{"formula": "wurtzite indium phosphide", "sg": "No. 186", "experiment": "InP (F-43m): volume = 25.27 Å³/atom (diffraction)", "xc": "r²SCAN", "V/N [Å³ per atom]": 26}